DFT-r2SCAN gives the (112) facet of Sr-Bi compound Sr₂Bi (I4/mmm, tetragonal) a surface energy per unit area of 0.52 J/m². r2SCAN+rVV10 gives LiZnPS₄ (I-4, tetragonal) a mean atomic volume of 20.9 Å^3/atom. In the lab, it shows a volume of 20.96 Å³/atom (diffraction). an estimate of Ce³⁺'s light (PBEsol ΔSCF and a learned potential's force constants) gives Rb2Ba3I8 (C2/m) a predicted Stokes shift ΔS of the Ce³⁺ activator of 0.23 eV and a predicted full width at half maximum of each of the two Ce³⁺ emission sub-bands at 300 K of 183 meV. r2SCAN+rVV10 predicts that silver zinc indium telluride (AgZnInTe₃) (I-42d, tetragonal) has a net magnetization of 0.00 μ_B/atom. r2SCAN+rVV10 predicts that Bi₇OsSb₂₄S₄₈ (P1, triclinic) has a calculated energy gap of 0.47 eV. r2SCAN+rVV10 gives the Pt-In compound Pt₂In₃ (P-3m1, trigonal) a mean atomic volume of 19.9 Å^3/atom. DFT-r2SCAN gives hafnium zirconium technetium oxide (Hf₁₄ZrTcO₃₂) (P1, triclinic) (remark: the magnetic order is undecided) a maximum local magnetic moment of 1.67 μB, a saturation magnetization of 0.06 T and an energy gain of the FM state over the most stable alternative spin configuration of 0.0 meV per magnetic atom. G0W0@r2SCAN (with r2SCAN's spin-orbit coupling added) gives bismuth indium oxide (BiInO₄) (P2/c, monoclinic) a calculated E_g,dir − E_g (G0W0+SOC) of 0.00 eV. DFT-r2SCAN gives vanadium gallium aluminum carbide (V₁₁Ga₈AlC₄) (C2, monoclinic) (non-spin-polarized) a formation energy of -0.40 eV/atom. DFT-r2SCAN gives the (112) facet of Fe-Co compound Fe₅Co₄ (I4/mmm, tetragonal) an E_vac − E_F of 4.61 eV. r2SCAN+rVV10 gives the Mg-Sn-Bi compound MgSnBi₂ (I-42d, tetragonal) an elastic shear modulus of 13 GPa and an elastic modulus of 36 GPa. r2SCAN+D4 predicts that the (11-20) surface of Bi2SeS2 (R3m) has a surface energy per unit area of 0.52 J/m². DFT-r2SCAN predicts that tungsten aluminum silicide (WAlSi) (P3₂12, trigonal) has a mean atomic volume of 14.2 Å^3/atom. the study of doping limits (r2SCAN, against HSE06's band edges) predicts that ZnTeO₄ (P2/c, monoclinic) has a p-type pinning level E_pin − E_VBM of 1.52 eV and an n-type doping limit below the conduction band minimum of -0.77 eV. DFT-r2SCAN gives the (100) facet of scandium titanium nitride (ScTi₂N₂) (C2/m, monoclinic) a surface energy per unit area of 1.68 J/m². DFT-r2SCAN predicts that niobium ruthenium germanide (Nb₂Ru₃Ge₂) (R3m, rhombohedral) has a mean atomic volume of 15.8 Å^3/atom.